trigonal Ag4Li2Te3 in P-3m1, No. 164 was studied in r²SCAN+D4, where its theoretical least direct gap equals 0.29 eV.
orthorhombic PdCuBrCl3 in Pbam, No. 55 was studied in DFT-HSE06, where its theoretical band gap equals 2.4 eV.
Within at 0 K, r²SCAN+D4, orthorhombic SbBrF2 in Cmc21, No. 36 is found to have a largest clamped Pockels coefficient r of 22.98 pm/V, a largest clamped n³r of 187.1 pm/V and a clamped n³r over the permittivity along the field in the best direction of 22.42 pm/V.
rhombohedral NbTi6CN6 in R3m, No. 160 was studied in isotropic Eliashberg theory in PBEsol, where its superconducting temperature by isotropic Eliashberg theory equals 10.7 K.
orthorhombic ScSbO4 in Pnc2, No. 30 was studied in DFT-r2SCAN, where its lattice thermal conductivity in its best direction at 300 K by the Boltzmann equation in r2SCAN equals 19.00 W/(m K) and its ratio of the lattice thermal conductivity to the linear expansion at 300 K in r2SCAN equals 4.24 MW/m.
rhombohedral GaSiSe in R-3m, No. 166 was studied in DFT-HSE06, where its theoretical least direct gap equals 1.56 eV.
The (102) surface plane of tetragonal Tc4GeSi in P4/mmm, No. 123 was studied in DFT-PBEsol, where its work function equals 4.8 eV.
trigonal Sr2K7Te3 in P-3m1, No. 164 was studied in r²SCAN+rVV10, where its shear modulus equals 3 GPa and its Young's modulus equals 7 GPa.
Within r²SCAN+rVV10, GaAsHCl in P3m1 is found to have a volume of 21 Å³/atom.
Within DFT-HSE06, orthorhombic Ta2O3Br3 in Amm2, No. 38 is found to have a theoretical least direct gap of 1.93 eV, a density of 4.64 g/cm³ and an energy above competing phases of 24 meV/atom.
Within r²SCAN+rVV10, Cs2InGaTe4 in C2/c is found to have a volume of 41 Å³/atom.
tetragonal Cu2SrO4 in I41/a, No. 88 was studied in r²SCANh, where its net moment equals 0.0 μB/atom.
Within DFT-r2SCAN, CuP2Se in C2/m is found to have a bulk modulus of 36 GPa.
RaInO3 in Pm-3m was studied in DFT-r2SCAN, where its bulk modulus equals 115 GPa.
orthorhombic Re2MoB6 in Cmcm, No. 63 was studied in DFT-r2SCAN, where its bulk modulus equals 335 GPa.
TiTa3 in C2/m was studied in DFT-r2SCAN, where its shear modulus equals 55 GPa and its Young's modulus equals 149 GPa.
La2BiO2 in I4/mmm was studied in DFT-r2SCAN, where its net moment equals 0.0 μB/atom.
Within Meep, on r²SCAN with the gap of G₀W₀@r²SCAN, tetragonal Bi2Ir5RhTi2Hf4Sb4 in P-4m2, No. 115 (gap: G0W0, wavelength: 365, period: 100, width: 30, height: 150) is found to have a wire-grid extinction ratio at 365 nm of 49.3 dB and a wire-grid transmittance at 365 nm of 60 %.
trigonal ReCuO4 in P3121, No. 152 was studied in r²SCAN+U, where its volume equals 17 Å³/atom.
TiP2O7 in Pc was studied in r²SCAN+rVV10, where its density equals 2.73 g/cm³ and its cohesive energy equals 5.80 eV/atom. In the lab, TiP2O7 (cubic, Pa-3) shows a density of 3.106 g/cm³ (x-ray data).
tetragonal CdAsP in P41212, No. 92 (temperature: 300, mass of: As, mass: 121.8) was studied in Boltzmann equation in PET-MAD, on a structure that the potential relaxed and DFT didn't, with As's mass set to 121.8, where its share of the lattice thermal conductivity that is tunnelling between modes at 300 K by the Boltzmann equation in a learned potential, with one element's mass changed equals 2.75 %, its share of the heat-carrying phonons' scattering that is by four-phonon collisions at 300 K by the Boltzmann equation in a learned potential, with one element's mass changed equals 10.9 %, its free path beyond which half of the heat is carried at 300 K by the Boltzmann equation in a learned potential, with one element's mass changed equals 140.3 nm, its lattice thermal conductivity along a at 300 K by the Boltzmann equation in a learned potential, with one element's mass changed equals 4.47 W/(m K), its lattice thermal conductivity along b at 300 K by the Boltzmann equation in a learned potential, with one element's mass changed equals 4.47 W/(m K) and its lattice thermal conductivity along c at 300 K by the Boltzmann equation in a learned potential, with one element's mass changed equals 3.58 W/(m K).
cubic perovskite BaNbO3 in Pm-3m was studied in DFT-r2SCAN, where its volume equals 14 Å³/atom. When BaNbO3 (Pm-3m) is measured, the volume is 13.18 Å³/atom (diffraction).
Within DFT-r2SCAN, Pt2Al in I4/mmm is found to have a net moment of 0.0 μB/atom.
Within Boltzmann equation in r²SCAN, monoclinic SnZrO4 in P2/c, No. 13 (temperature: 300) is found to have a mean lattice thermal conductivity at 300 K by the Boltzmann equation in r2SCAN of 12.53 W/(m K), a lattice thermal conductivity in r2SCAN at 300 K in the worst direction of 10.3 W/(m K), a ratio of the best direction's lattice thermal conductivity to the worst's at 300 K by the Boltzmann equation in r2SCAN of 1.38, a mean width of the phonons, as a share of their frequency, at 300 K by the Boltzmann equation in r2SCAN of 1.36 % and a share of the lattice thermal conductivity that is tunnelling between modes at 300 K by the Boltzmann equation in r2SCAN of 3.08 %.
rhombohedral Sc3O2S2 in R-3m, No. 166 was studied in DFT-r2SCAN, where its net moment equals 0.0 μB/atom.
rhombohedral Mg5SiSb2 in R-3m, No. 166 (temperature: 300, bands: hse06, carriers: electrons, doping: 19) was studied in AMSET without the carriers' screening of phonons (r²SCAN's bands fitted to HSE06's, with spin-orbit coupling), where its mobility of electrons at 300 K by AMSET equals 284 cm²/(V s), its mobility of electrons at 300 K by AMSET along the second-best axis equals 300 cm²/(V s), its share of polar phonons in the pure crystal's scattering of electrons at 300 K equals 96 %, its rate at which polar phonons scatter electrons in the pure crystal at 300 K equals 28.5 per ps, its mobility with 10¹⁹ electrons per cm³ at 300 K by AMSET equals 190 cm²/(V s) and its conductivity with 10¹⁹ electrons per cm³ at 300 K by AMSET equals 304 S/cm.
Within r²SCAN, for the best-conducting or the mean polarisation, Ag2CdGeO4 in I-4 is found to have a photon energy at which transitions between bands give an ε2 of 1 for the best-conducting or the mean polarisation of 1.96 eV.
Within DFT-r2SCAN, trigonal TaBS in P-3m1, No. 164 is found to have a density of 8.48 g/cm³, a cohesive energy of 6.73 eV/atom and a states at Fermi level of 0.16 per eV per atom.
trigonal HfBe4N4 in P-3m1, No. 164 was studied in r²SCANh, where its net moment equals 0.0 μB/atom.
Ni3ZnSi2 in P6/mmm (element: Zn) was studied in r²SCAN, harmonic, where its root-mean-square displacement of Zn along one axis at 298 K by r2SCAN equals 0.098 Å.
Within DFT-r2SCAN, hexagonal Ru3Tc2C in P-6m2, No. 187 is found to have a density of 11.38 g/cm³, an energy above competing phases of 59 meV/atom, a cohesive energy of 6.51 eV/atom and a states at Fermi level of 0.59 per eV per atom.
Within Meep, on r²SCAN, monoclinic W2TaGeSi5 in C2, No. 5 is found to have a wire-grid transmittance at 365 nm of 58 %.